First-principles data

crystal & space group & case & experimental value & method & remark & result \\
\hline
reaction Pb(OH)$_4$(g) + e⁻ → Pb(OH)$_3$(g) + OH⁺(g) + 2e⁻ & - & - & - & ωB97M-V//ωB97X-D3(BJ) & not checked against measurements & thermochemical threshold at 0 K 15.47 eV \\
CHNH$_2$_ads → CNH$_2$_ads + H_ads on silicon-terminated NiSi$_2$(111) & - & - & - & rev-vdW-DF2 & - & transition-state C–H bond length for the bond being broken 1.65 Å; imaginary frequency of the transition state (magnitude, rigid slab) 933 cm-1; Bader charge on the adsorbate in the transition state (net) -1.06 e; ΔE$_{ZPE}$‡ for the forward reaction -0.17 eV \\
Si(100)-(2×1), with one H on each dimer atom & - & etch step (*Si)2SiF2 + HF(g) + NH3(g) → (*Si)SiF3 + *SiH + NH3(g) (HF breaking the Si-Si back bond, with NH3 as the proton's relay; once the site has reacted with 1 HF), 1.18 nm² cell & - & ωB97M-V//r2SCAN+rVV10 & not checked against measurements & total co-adsorption energy of the two molecules in the initial state, negative for binding -0.96 eV; overall reaction energy, separated reactants to separated products -1.32 eV; ΔE from separated reactants to adsorbed products, prior to desorption -1.58 eV; reaction energy of the product desorption step 0.25 eV \\
H$_2$O on a fluorinated bixbyite Y$_2$O$_3$(111) slab with 3.1 F in bridging sites per nm² & - & molecularly adsorbed at 0.52 per nm² & - & RPBE-D3//r2SCAN+rVV10 & not checked against measurements & adsorption energy (negative if bound) -0.94 eV \\
cubic aluminum (Al) & Fm$\bar{3}$m, no. 225 & free-standing 1.47 nm diameter [110] nanowire, 30-atom repeat unit, axial transport at 300 K & - & PBEsol on rescaled r2SCAN geometries & not checked against measurements & ballistic conductance G$_b$ 22.1 G₀; G$_{ballistic}$/A 1.00 ×10¹⁵ S/m²; ballistic G/A as a fraction of the bulk value 0.687; bulk-normalized conductivity (CRTA, same τ as bulk) 0.561 \\
a-In–Ga–Zn–O with cation ratio In:Ga:Zn = 2:1:3 & - & In atom (bonded to 5 O; to 6 O without the defect; 2.39 Å from the defect) at an O vacancy (charge 0; the missing O was bonded to 2 In and 2 Zn; nearest metals Zn at 1.6 Å, In at 1.7 Å, In at 2.4 Å, Zn at 2.4 Å and Zn at 3.7 Å) & - & LAK on r2SCAN geometries & such values missed their lab check, which had only other elements; a learned potential made the glass & ¹¹⁵In quadrupole coupling C_Q (eQV_zz/h) -137 MHz \\
polar orthorhombic (Pca21) HfO2 & - & (111) film at 0% biaxial strain, uniform polarization reversal with oxygen crossing the cation planes, through Pbcm & - & r2SCAN+rVV10 & - & V$_{TS}$ per cation 32.48 Å3; calculated E$_{gap}$ (at the transition state) 4.88 eV \\
monoclinic Hf$_{0.5}$Zr$_{0.5}$O$_2$ (P21/c) alloyed with Ti at 25% of the metal sites & - & fully relaxed, single Hf$_{12}$Zr$_{12}$Ti$_8$O$_{64}$ SQS & - & r2SCAN+rVV10 & - & average QTAIM atomic charge of Ti 2.35 e; average QTAIM atomic charge of Hf 2.72 e; average QTAIM atomic charge of Zr 2.68 e; average QTAIM atomic charge of O -1.31 e \\
the gas-phase dissociative ionization e⁻ + ZnMe(OMe) → Zn(OMe)⁺ + CH3 + 2 e⁻ & - & - & - & ωB97M-V//ωB97X-D3(BJ) & not checked against measurements & thermochemical threshold at 0 K 11.66 eV \\
beta-Si3N4 & P63/m & Al on Si's site next to a vacancy of N, charge -1, spin 1/2, on the N site with 3 Si at a mean 1.73 Å, about Cs symmetry, nucleus: N with 3 Si at 1.72 to 1.76 Å, 1.76 Å from the atom with the most spin, mean of 2 alike & - & PBEsol on HSE06 geometries & - & ¹⁴N isotropic hyperfine coupling constant 15.0 MHz; nitrogen-14 anisotropic hyperfine parameter (A∥ − a)/2 1.96 MHz; ¹⁴N nuclear quadrupole coupling constant -2.14 MHz; spin-up minus spin-down electron count in the atom's Voronoi cell 0.042 electrons \\
beta-gallium oxide & - & nitrogen at the oxygen position (N$_{O}$), charge +2, spin 1/2, on the O site with 3 Ga at a mean 1.91 Å, about C1 symmetry, nucleus: Ga with 4 O at 1.79 to 1.96 Å, 2.8 Å from the atom with the most spin & - & DD-PBE0 on HSE06 geometries & - & ⁶⁹Ga quadrupole coupling constant 46.2 MHz; spin-up minus spin-down electron count in the atom's Voronoi cell 0.000 electrons \\
amorphous In-Ga-O (In:Ga = 1:1) containing one interstitial N$_2$ molecule & - & at a site beside a void where it rests at charge 0 as an N2 molecule, with N bonded to In at 2.44 Å, and N bonded to In at 2.47 Å, Fermi level at the conduction band minimum, against N2 gas & - & r²SCAN & a learned potential made the glass; not checked against measurements; without dispersion; one site in one model; includes a lasting rearrangement of the glass & energy required to form the defect in charge state 0 1.85 eV \\
orthorhombic strontium hafnate & Pnma, no. 62 & - & SrHfO3 (Pnma): band gap = 6.1 eV (film, spectroscopic ellipsometry) & HSE06 on r2SCAN+rVV10 geometries & - & calculated E$_{gap}$ 5.86 eV \\
GaN (P63mc) at a doping level of 2.7×10²¹ cm⁻³ (6.25% substitution of Ga by Zn) & - & regular array of uncharged dopant atoms, r2SCAN-optimized cell of the undoped host, site point group 3m & - & r²SCAN & not checked against measurements & average distance from Zn to its nearest neighbors 1.996 Å; minimum nearest-neighbor bond length d$_{min}$ of Zn 1.988 Å; max. Zn NN distance 1.999 Å; deviation of the zinc position from the ideal site 0.03 Å; mean bond distance between the atom to be replaced and its first neighbours in the perfect host crystal 1.948 Å \\
Σ5 (210)[001] symmetric tilt grain boundary in fcc Cu & - & cutoff 450 eV, 30-site bicrystal, shortest transverse dimension 3.6 Å, GBs spaced 12 Å, strained in tension along the normal at 0 K with transverse lattice vectors frozen & - & RPBE & not checked against measurements; usually a few % past an instability & ideal tensile strength (ITS, max. normal stress) 14.8 GPa \\
non-crystalline Al$_2$O$_3$ & - & reaction Al-O + H2 → Al-H + H-O of one molecule with one Al-O bond, one bond chosen as representative, 1.83 Å long, coordination 5 O at the attacked Al and 3 Al at the leaving O, angles to the bond at that O 98° and 107° & - & transition-state theory on r2SCAN+rVV10 & not checked against measurements; a learned potential made the glass; may be several orders of magnitude too high; the search is unsure in glasses with a metal; no tunnelling or back reaction & log10 of the number of reactions per bond per second at 25 °C when equilibrated with the gas at 1 bar -39.8 \\
Hf$_{0.5}$Zr$_{0.5}$O$_2$:Sc (Pca2₁, 6.25% cation-site substitution, 1.56% of O sites vacant for charge balance) & - & one Hf$_{15}$Zr$_{15}$Sc$_2$O$_{63}$ quasi-random supercell as a single-domain (001) film, equibiaxial strain of -2%, Voigt axes set with 1 on the long axis and 3 on the polarization vector counted from the fluorite structure & - & PBEsol & not checked against measurements & e31 -0.55 C m⁻²; e32 -1.52 C m⁻²; e15 0.00 C m⁻²; e24 0.85 C m⁻² \\
cubic boron nitride (BN) & F$\bar{4}$3m, no. 216 & silicon in an interstitial position (Si$_{i}$), neutral charge state & - & PBEsol & from a small supercell, whose images affect the defect strongly & shortest Si–B interatomic distance 1.95 Å; k$_{stretch}$(Si–B) for the nearest B 10.8 eV/Å² \\
gaseous GaH2(OtBu) & - & name: (tert-butoxo)dihydridogallium & - & r2SCAN-D4//ωB97X-D3(BJ) & not checked against measurements & adiabatic ionization energy (AIE) 8.72 eV; adiabatic electron affinity 0.38 eV; VDE (anion) 1.25 eV \\
methylated amorphous SiO$_2$ with 2.8 × 10¹⁴ Si-CH$_3$/cm² and 1.4 × 10¹⁴ OH/cm² (SiOCH model) & - & reaction [CH3O3S]* + Ru(EtCp)2 → EtCp* + [CH3O3S]Ru(EtCp) (Ru(EtCp)2 = bis(ethylcyclopentadienyl)ruthenium) at a full inhibitor layer of methanesulfonic acid (bound by MeSO3H + OH* → CH3SO3* + H2O; 0.7 per nm²), 10 Pa gas pressure, 1.45 nm² cell & - & transition-state theory on optB88-vdW//r2SCAN+rVV10 & not checked against measurements; a higher saddle may lie on the way; from a constrained structure, not a true saddle; one patch of a glass that a learned potential made; the slab may have a lower form; with estimated vibrations & log10 of the site-normalised net rate (s⁻¹) at 150 °C, parallel reactions not considered -37.5; log10 of the site-normalised net rate (s⁻¹) at 250 °C, parallel reactions not considered -30.5; log10 of the site-normalised net rate (s⁻¹) at 350 °C, parallel reactions not considered -25.8 \\
monoclinic IGZO (InGaZnO$_4$) & P2/m, no. 10 & platinum at the gallium position (Pt$_{Ga}$), cation-ordered structure, total magnetic moment 0 μB for q = +1 and 1 μB for q = 0 & - & r²SCAN & a lower electronic state was found; such energies were too low in their lab check & E$_{em}$ for electron capture at q = +1 (vertical, if radiative) 0.31 eV; vertical excitation energy from the VBM to the defect level, initial charge state +1 1.48 eV \\
gaseous Ru(CO)4(OH2) & - & name: aquatetracarbonylruthenium & - & ωB97M-V without VV10//ωB97X-D3(BJ) & - & magnitude of the dipole moment 4.40 D \\
pristine W(110) & - & triethylaluminium adsorbed on a full inhibitor layer of (dimethylamino)trimethylsilane (bound by SiMe3(NMe2) → SiC5H14N* + ½ H2; 2.0 per nm²), less one molecule per cell,, lateral cell area: 1.48 nm² & - & transition-state theory on r2SCAN+rVV10 & not checked against measurements; with estimated vibrations & k$_B$ T² d ln k$_{des}$/dT for molecular desorption at 250 °C 2.64 eV; log10 of the pre-exponential for desorption of the adsorbed molecule without reaction, in s⁻¹, at 250 °C 20.4; lg(k$_{des}$/s⁻¹), molecular desorption, T = 150 °C -11.1; lg(k$_{des}$/s⁻¹), molecular desorption, T = 250 °C -5.0; lg(k$_{des}$/s⁻¹), molecular desorption, T = 350 °C -1.0 \\
polar dissociation of an isolated TaFCl molecule to TaF⁺ and Cl⁻ by electron impact & - & - & - & B2GP-PLYP-D3(BJ)//ωB97X-D3(BJ) & not checked against measurements; a ground state's spin is unsure & thermochemical threshold at 0 K 9.12 eV \\
reaction of WOCl$_4$ with CH$_3$OH to form WO(CH$_3$O)Cl$_3$ and HCl in the gas phase & - & - & - & transition-state theory with Eckart tunneling on r2SCAN-D4//ωB97X-D3(BJ) & the same calculation in ωB97M-V missed its lab check on rates & common logarithm of the high-pressure limiting rate coefficient in cm³ molecule⁻¹ s⁻¹ at 100 °C -12.5; common logarithm of the high-pressure limiting rate coefficient in cm³ molecule⁻¹ s⁻¹ at 200 °C -12.8; common logarithm of the high-pressure limiting rate coefficient in cm³ molecule⁻¹ s⁻¹ at 300 °C -13.0; common logarithm of the high-pressure limiting rate coefficient in cm³ molecule⁻¹ s⁻¹ at 400 °C -13.1 \\
gaseous WF2Cl3 & - & name: trichlorodifluorotungsten & - & ωB97M-V//ωB97X-D3(BJ) & - & W 5d contribution to the orbital from which the electron is removed in vertical ionisation 58 %; Cl 3p contribution to the orbital from which the electron is removed in vertical ionisation 37 %; root-mean-square (RMS) radius of the orbital from which the electron is removed in vertical ionization 1.8 Å \\
hexagonal zinc oxide (ZnO) & P6$_3$mc, no. 186 & Co on Zn's site at the I2 stacking fault on (0001), in the q = 0 charge state & - & r²SCAN & not checked against measurements & E$_{seg}$ at the site nearest the fault plane, negative for binding -0.013 eV; change in fault energy per 1% of sites, estimated for a dilute random solid solution -0.5 mJ/m² \\
substitutional F_O in the TiN(001)-electrode/a-HfO$_2$/TiN(001)-electrode stack & - & site coordinated to 2 Hf and 1 Ti, 2.0 Å from the electrode's surface plane at interface 1, 8.6×10¹³ cm⁻² & - & HSE06 & one site in one model; not checked against measurements & formation energy at the Fermi energy of the electrode, using F$_2$ and O$_2$ molecules as chemical potential references 0.57 eV \\
CH$_3$CH* + O* -> CH$_3$C* + OH* on Mo (110) & - & - & - & rev-vdW-DF2 & - & transition-state C–H bond length for the bond being broken 1.54 Å; H-O bond length in the transition state (forming bond) 1.22 Å; imaginary frequency of the transition state (magnitude, rigid slab) 1413 cm-1; Bader charge on the adsorbate in the transition state (net) -1.63 e; ΔE$_{ZPE}$‡ for the forward reaction -0.11 eV \\
near-interface V_N in a pseudomorphic Al$_{0.25}$Ga$_{0.75}$N/GaN(0001) heterostructure & - & 1.6 Å inside GaN from interface 1, Al$_{0.25}$Ga$_{0.75}$N/GaN on the (0001) Ga face & - & HSE06 & one site in one model; a metastable level; this method missed its lab check & thermodynamic charge transition level ε(+3/+2) referenced to the GaN valence band maximum 0.50 eV; thermodynamic charge transition level ε(+2/+1) referenced to the GaN valence band maximum 0.41 eV \\
the aqueous reaction HF + Si(OH)3(OHf(OH)3) → Si(OH)4 + HfF(OH)3 & - & undissociated molecules at 1 mol/L in pure water, no explicit solvent & - & r2SCAN-D4/SMD//B3LYP-D4 & checked against only a few measurements; the continuum hydrates HF too weakly & ΔG$_{rxn}$ at 25 °C -43.3 kJ mol⁻¹ \\
Al(C$_2$H$_5$)$_2$F_ads → Al(C$_2$H$_5$)$_2$_ads + F_ads on aluminum-terminated Al$_3$Ta(110) & - & - & - & RPBE//rev-vdW-DF2 & this method puts whole depositions too far uphill & ΔE$_r$ (each adsorbed species calculated separately) 0.49 eV \\